Ni2In-type MnCoGe(11-20) slab, thickness t = 8.2 Å
functional: PBEsol
work function: 4.55 eV

Ga3PAsSb (P3m1), (11-20) surface, 8.1 Å film
functional: PBEsol
electron affinity: 4.08 eV

triclinic W$_2$MoSi$_5$Ge (P1)
functional: HSEsol
remark: doubtful: it includes the strain energy of another functional's geometry
energy of mixing from W2MoSi6 and W2MoGe6 in the C222 structure: 15.17 meV/atom

beta-GaSe (P63/mmc), sheet, 2 layers
functional: PBE+D3(BJ)
calculated smallest direct gap: 1.570 eV
measured: bulk GaSe (P63/mmc): smallest direct gap 1.97 eV (powder, diffuse reflectance)